{"formula": "tetragonal barium titanate", "xc": "SevenNet-0 (machine-learned potential)", "volume [Å³/atom]": 13.6, "experiment": "volume = 12.85 Å³/atom (diffraction)"}